First-principles data

Formula  Symmetry  Functional  Result  experiment
NbTaC  P2<sub>1</sub>/m  DFT (r2SCAN)  density ρ 11.33 g/cm^3; mean nearest-neighbour distance 2.190 angstrom; lattice parameter a 4.961 angstrom; lattice parameter b 3.122 angstrom; unit-cell parameter c 5.409 angstrom; β angle of the conventional unit cell 90.03 deg  -
TiMo<sub>3</sub>C<sub>2</sub>P<sub>2</sub>  P3m1  DFT (r2SCAN)  density ρ 6.955 g/cm^3; mean nearest-neighbour distance 2.243 angstrom; lattice parameter a 3.210 angstrom; unit-cell parameter c 11.28 angstrom; mean distance d<sub>avg</sub> of the 3 nearest atoms from the Mo site 2.152 angstrom  -
Zn<sub>7</sub>S<sub>2</sub>Se<sub>3</sub>Te<sub>2</sub>  R3m  DFT (r2SCAN)  density ρ 5.136 g/cm^3; mean nearest-neighbour distance 2.429 angstrom; lattice parameter a 4.046 angstrom; unit-cell parameter c 69.36 angstrom; mean distance d<sub>avg</sub> of the 4 nearest atoms from the Zn site 2.481 angstrom  -
Au<sub>2</sub>GaAlO<sub>4</sub>  Pnnm  DFT (r2SCAN)  density ρ 9.945 g/cm^3; mean nearest-neighbour distance 1.976 angstrom; lattice parameter a 5.120 angstrom; lattice parameter b 12.27 angstrom; unit-cell parameter c 2.949 angstrom; mean distance d<sub>avg</sub> of the 2 nearest atoms from the Au site 2.102 angstrom  -
TiZrTa2N4  Pmm2  DFT (r2SCAN)  density ρ 10.81 g/cm^3; mean nearest-neighbour distance 2.180 angstrom; lattice parameter a 3.003 angstrom; lattice parameter b 5.451 angstrom; unit-cell parameter c 5.227 angstrom; mean distance d<sub>avg</sub> of the 6 nearest atoms from the Ti site 2.209 angstrom  -
LiIrO2  P-3m1  DFT (r2SCAN)  density ρ 9.324 g/cm^3; mean nearest-neighbour distance 2.131 angstrom; lattice parameter a 3.108 angstrom; unit-cell parameter c 4.920 angstrom; mean distance d<sub>avg</sub> of the 6 nearest atoms from the O site 2.181 angstrom  -
Ti3S3Se2Te  Cm  r2SCAN+D3(BJ)  density ρ 4.510 g/cm^3; mean nearest-neighbour distance 2.460 angstrom; lattice parameter a 13.71 angstrom; lattice parameter b 3.454 angstrom; unit-cell parameter c 8.602 angstrom; β angle of the conventional unit cell 108.3 deg  -
Pb<sub>2</sub>GeSi<sub>7</sub>  Imm2  DFT (r2SCAN)  density ρ 4.782 g/cm^3; mean nearest-neighbour distance 2.443 angstrom; lattice parameter a 4.034 angstrom; lattice parameter b 4.048 angstrom; unit-cell parameter c 29.07 angstrom; mean distance d<sub>avg</sub> of the 4 nearest atoms from the Pb site 2.627 angstrom  -
Li6PO5Cl  F-43m  hybrid DFT (HSE06)  density ρ 2.255 g/cm^3; mean nearest-neighbour distance 1.846 angstrom; lattice parameter a 8.212 angstrom; mean distance d<sub>avg</sub> of the 12 nearest atoms from the Cl site 2.907 angstrom  a = 8.223 Å (X-ray diffraction)
RuPt  P-3m1  DFT (r2SCAN)  density ρ 16.98 g/cm^3; mean nearest-neighbour distance 2.644 angstrom; lattice parameter a 2.735 angstrom; unit-cell parameter c 8.942 angstrom; mean distance d<sub>avg</sub> of the 12 nearest atoms from the Pt site 2.779 angstrom  -
Ni<sub>6</sub>In<sub>2</sub>N  Fm-3m  DFT (r2SCAN)  density ρ 9.231 g/cm^3; mean nearest-neighbour distance 2.067 angstrom; lattice parameter a 7.540 angstrom; average distance from the Ni site to its first coordination shell 1.897 angstrom  -
SnPt<sub>3</sub>S<sub>8</sub>  P-3m1  r2SCAN+D3(BJ)  density ρ 6.769 g/cm^3; mean nearest-neighbour distance 2.431 angstrom; lattice parameter a 3.574 angstrom; unit-cell parameter c 21.30 angstrom; mean distance d<sub>avg</sub> of the 6 nearest atoms from the Sn site 2.546 angstrom  -
CsSnP  R3m  DFT (r2SCAN)  density ρ 4.634 g/cm^3; mean nearest-neighbour distance 2.934 angstrom; lattice parameter a 4.092 angstrom; unit-cell parameter c 20.95 angstrom; mean distance d<sub>avg</sub> of the 3 nearest atoms from the Cs site 3.472 angstrom  -
Cu5ZnAl2  Cmmm  DFT (r2SCAN)  density ρ 7.330 g/cm^3; mean nearest-neighbour distance 2.494 angstrom; lattice parameter a 6.370 angstrom; lattice parameter b 7.855 angstrom; unit-cell parameter c 3.958 angstrom; mean distance d<sub>avg</sub> of the 12 nearest atoms from the Cu site 2.621 angstrom  -
Lu2CuO4  Cmce  DFT (PBEsol)  density ρ 9.786 g/cm^3; mean nearest-neighbour distance 2.003 angstrom; lattice parameter a 4.991 angstrom; lattice parameter b 11.84 angstrom; unit-cell parameter c 5.485 angstrom; mean distance d<sub>avg</sub> of the 8 nearest atoms from the Lu site 2.447 angstrom  -
K<sub>3</sub>NaN<sub>4</sub>Cl<sub>2</sub>  Cm  DFT (r2SCAN)  density ρ 2.041 g/cm^3; mean nearest-neighbour distance 2.105 angstrom; lattice parameter a 14.57 angstrom; lattice parameter b 4.101 angstrom; unit-cell parameter c 7.310 angstrom; β angle of the conventional unit cell 95.36 deg  -
Li<sub>2</sub>ZnGeTe<sub>4</sub>  I-4  DFT (r2SCAN)  density ρ 4.586 g/cm^3; mean nearest-neighbour distance 2.650 angstrom; lattice parameter a 6.389 angstrom; unit-cell parameter c 11.75 angstrom; mean distance d<sub>avg</sub> of the 4 nearest atoms from the Li site 2.771 angstrom  -
RhAl<sub>2</sub>In  I-4m2  DFT (r2SCAN)  density ρ 7.032 g/cm^3; mean nearest-neighbour distance 2.821 angstrom; lattice parameter a 3.989 angstrom; unit-cell parameter c 8.064 angstrom; mean distance d<sub>avg</sub> of the 12 nearest atoms from the Al site 2.831 angstrom  -
Sc3Pb2  R-3m  DFT (r2SCAN)  density ρ 6.800 g/cm^3; mean nearest-neighbour distance 3.033 angstrom; lattice parameter a 6.411 angstrom; unit-cell parameter c 22.61 angstrom; average distance from the Pb site to its first coordination shell 3.123 angstrom  -
PbTiO3  Imma  DFT (PBEsol)  density ρ 7.711 g/cm^3; mean nearest-neighbour distance 2.034 angstrom; lattice parameter a 5.297 angstrom; lattice parameter b 5.304 angstrom; unit-cell parameter c 9.292 angstrom; average nearest-neighbor distance around Ti (CN = 6) 1.978 angstrom  PbTiO3 (P4mm): density = 7.9 g/cm³ (single crystal)
ZrTi3Zn4  P4mm  DFT (r2SCAN)  density ρ 6.346 g/cm^3; mean nearest-neighbour distance 2.723 angstrom; lattice parameter a 4.122 angstrom; unit-cell parameter c 7.644 angstrom; mean distance d<sub>avg</sub> of the 14 nearest atoms from the Zn site 2.936 angstrom  -
TiSe  Pm-3m  DFT (r2SCAN)  density ρ 6.441 g/cm^3; mean nearest-neighbour distance 2.769 angstrom; lattice parameter a 3.198 angstrom; mean distance d<sub>avg</sub> of the 2 nearest atoms from the Se site 2.769 angstrom  -
Mg<sub>3</sub>MoP<sub>4</sub>  Pmn2<sub>1</sub>  hybrid DFT (HSE06)  density ρ 2.576 g/cm^3; mean nearest-neighbour distance 2.372 angstrom; lattice parameter a 8.136 angstrom; lattice parameter b 7.070 angstrom; unit-cell parameter c 6.560 angstrom; mean distance d<sub>avg</sub> of the 4 nearest atoms from the P site 2.490 angstrom  -
V<sub>5</sub>RhAl<sub>2</sub>  P-4m2  DFT (r2SCAN)  density ρ 6.330 g/cm^3; mean nearest-neighbour distance 2.425 angstrom; lattice parameter a 4.732 angstrom; unit-cell parameter c 4.822 angstrom; mean distance d<sub>avg</sub> of the 12 nearest atoms from the Al site 2.662 angstrom  -